According to DFT (r2SCAN), orthorhombic Rh5 Ru1 [Cmmm, no. 65] has an enthalpy of formation of 0.01 eV atom⁻¹.
At the PET-OMAD-S (machine-learned potential) level, cubic As1 Au3 [Pm-3m, no. 221] shows an average volume per atom of 28.3 Å³ per atom.
According to PET-OMat-S (machine-learned potential), hexagonal Ge1 In1 N2 Ti4 [P-6m2, no. 187] has a lowest Γ-point phonon frequency excluding acoustic modes (imaginary reported as negative) of 75.24 cm⁻¹.
At the vdW-DF3-opt2 level, tetragonal Cu1 In1 Pd2 [P4/mmm, no. 123] shows a ρλ figure of merit for basal-plane transport of 22.47 10⁻¹⁶ Ω m² and a product of resistivity and electron mean free path along the c direction of 12.95 10⁻¹⁶ Ω m².
At the HSE12 level, tetragonal Fe3 Si2 W1 [P4/mmm, no. 123] (+1.5% strain along [100], no Poisson relaxation) shows a density of states N(E) averaged over approximately E_F ± 0.2 eV of 0.242 states/eV per atom, a strain energy per atom of 4.046 meV per atom and an axial stress under uniaxial loading (tensile positive) of 8.222 GPa.
At the HSE12s level, trigonal S3 Te1 V2 [P3m1, no. 156] shows a highest spin moment of any atom of 1.761 Bohr magnetons.
At the PET-OMAD-S+D3(BJ) (machine-learned potential) level, tetragonal Be1 Cd1 Te4 Zn2 [P-42m, no. 111] shows an average volume per atom of 26.8 Å³ per atom.
At the DFT (PBEsol) level, TiV4Mo3 [P4/mmm] shows a bulk modulus of 213 GPa.
According to DFT (r2SCAN), Rb2PdS2 [Immm] (remark: doubtful) has a directional harmonic mean hole mass ⟨1/m_h*⟩⁻¹ of 1.643 m₀.
At the HISS level, trigonal Bi1 Cs1 F6 Zn1 [P312, no. 149] shows an elastic stiffness coefficient c33 of 25.66 GPa, an elastic stiffness coefficient c44 of 8.87 GPa, a Poisson's ratio (Voigt–Reuss–Hill average) of 0.379, a longitudinal sound velocity v_l (polycrystalline) of 2.815 km s⁻¹, a v_t (polycrystal) of 1.244 km s⁻¹ and an elastic-constant Debye temperature T_D of 151.2 K.
According to HSE06+D3(BJ), Sc3InO4Cl2Br2 [Fmm2] has an average volume per atom of 19.1 Å³ per atom.
According to SevenNet-l3i5 (machine-learned potential), InTe [Fm-3m] has an average volume per atom of 31.1 Å³ per atom. When it is measured, the volume is 29.22 Å³/atom (diffraction).
According to DFT (PBEsol), rhombohedral As2 Ga1 In1 [R3m, no. 160] has a lowest Γ-point phonon frequency excluding acoustic modes (imaginary reported as negative) of 36.18 cm⁻¹, a direction-averaged lattice contribution to the thermal conductivity at room temperature of 12.91 W m-1 K-1, a κ_lat ⊥ c at room temperature of 13.92 W m-1 K-1 and an orientation-averaged phonon thermal conductivity at room temperature for isotopically pure material of 12.99 W m-1 K-1. In the lab, In0.5Ga0.5As (alloy, F-43m) shows a thermal conductivity of 5 W/(m K) (polycrystal, lattice part, minimum of the alloy series).
At the DD-PBE0 level, β-oxalic acid (C2H2O4) shows a calculated band gap of 7.44 eV.
According to DFT (r2SCAN), monoclinic Cs1 I2 In1 [C2/c, no. 15] has an enthalpy of formation of -1.25 eV atom⁻¹.
At the hybrid DFT (HSE06) level, cubic Au1 Zn2 Zr1 [F-43m, no. 216] shows a density of states N(E) averaged over approximately E_F ± 0.2 eV of 0.312 states/eV per atom and an average Fermi velocity of 7.362 10⁵ m/s.
At the hybrid DFT (HSE06) level, rhombohedral Bi1 K1 S1 Te1 [R3m, no. 160] shows a lowest Γ-point phonon frequency excluding acoustic modes (imaginary reported as negative) of 55.18 cm⁻¹.
According to Stillinger-Weber (force field), trigonal Hg1 Te3 Zn2 [P3m1, no. 156] (+2.4% [1-100]/[11-20] shear strain) has a lowest Γ-point phonon frequency excluding acoustic modes (imaginary reported as negative) of 37.03 cm⁻¹.
According to PET-OMat-S (machine-learned potential), orthorhombic Ta1 Zr2 [Cmmm, no. 65] has an enthalpy of formation of 0.16 eV atom⁻¹.
According to r2SCAN+D3(BJ)-ATM, monoclinic Ba1 Bi1 O6 Sb1 Sr1 [Cm, no. 8] has a lowest Γ-point phonon frequency excluding acoustic modes (imaginary reported as negative) of 36.63 cm⁻¹, an average high-frequency dielectric constant of 4.760 and a zero-frequency electronic refractive index (directional average) of 2.182.
At the DFT (PBEsol) level, Heusler MnFe2Si (+2.4% [110]/[001] shear strain) shows a lowest Γ-point phonon frequency excluding acoustic modes (imaginary reported as negative) of 244.7 cm⁻¹.
At the hybrid DFT (HSE06) level, monoclinic B1 Cl1 Mg2 N2 [C2/c, no. 15] (remark: without LO-TO splitting) shows an ω_max(Γ) of 1769 cm⁻¹.
According to PET-MAD-S 1.6 (machine-learned potential), rhombohedral Bi3 Ga7 P2 Sb2 [R3m, no. 160] (remark: without LO-TO splitting) has an ω_max(Γ) of 352 cm⁻¹.
At the hybrid DFT (HSE06) level, monoclinic Cd1 Cu2 S2 Si1 Te2 [C2, no. 5] shows a highest Γ-point phonon frequency of the simulation cell of 485.3 cm⁻¹.